[PBEsol0] Ag3In2BiO6 [C2/m]: calculated smallest direct gap = 3.887 eV
[HSE06] Ga2AlSbAs2 [Imm2], (010) surface, 8.3 Å film: calculated smallest direct gap = 1.709 eV
[HSE06@PBE] GaAlTe₂ [P3m1], free-standing 2D crystal, thickness of 2 layers: calculated smallest direct gap = 2.248 eV
[HSE06+D3(BJ)] zircon thorium germanate: calculated smallest direct gap = 5.996 eV
[HSE06@PBE] rock salt rubidium hydride(110) surface, 16.8 Å thick film: calculated smallest direct gap = 3.514 eV [expt.: bulk RbH (Fm-3m): optical gap 4.91 eV (at an unstated temperature, by optical transmission)]
[HSE06@PBE] In2GaP3 [Imm2], (100) surface, 8.0 Å film: calculated smallest direct gap = 2.057 eV
[r2SCAN] Si₅C₃(010) surface [Cm], 6.4 Å thick film (remark: doubtful: the gap is so narrow that the bands may be crossed or inverted): calculated smallest direct gap = 0.102 eV
[PBEsol+D3(BJ)] CdTe (cadmium telluride), film with its surfaces parallel to the (110) planes, thickness ≈ 9 Å, S substituted for the outermost Te: calculated smallest direct gap = 0.863 eV
[HSE06@PBE] orthorhombic tridymite (silicon dioxide) [C222₁]: calculated smallest direct gap = 7.389 eV [expt.: SiO2 (P42/mnm): optical gap 8.75 eV (single crystal, 290 K, optical absorption threshold)]
[HSE06] wolframite-type magnesium tungsten oxide(010) surface, 5.8 Å thick film: calculated smallest direct gap = 5.416 eV [expt.: MgWO4 (P2/c): optical gap 4.17 eV (at an unstated temperature, by ultraviolet–visible spectroscopy, on a sample made by solid-state reaction)]
[SCAN] TiO2-II [Pbcn]: calculated smallest direct gap = 3.037 eV [expt.: TiO2 (anatase, I41/amd): smallest direct gap 3.5 eV]
[HSE06+D3(BJ)] BiSbSTe₂ [Cm]: calculated smallest direct gap = 0.535 eV
[HSE06@PBE] 14H-cadmium(II) iodide: calculated smallest direct gap = 3.261 eV [expt.: CdI2 (P63mc): smallest direct gap 3.8 eV (at an unstated temperature, by optical reflectivity, on a single crystal)]
[GLLB-SC] In3AlGaP5 [Cm]: calculated smallest direct gap = 2.219 eV
[HSE06] zinc-blende AlP [F-43m], (110) surface, 5.8 Å film: calculated smallest direct gap = 1.236 eV [expt.: bulk AlP (F-43m): smallest direct gap 3.62 eV (experimental value from Madelung's handbook)]
[HSE06@PBE] GaAlN₂(112̄0) surface [P3m1], 6.2 Å thick film: calculated smallest direct gap = 3.613 eV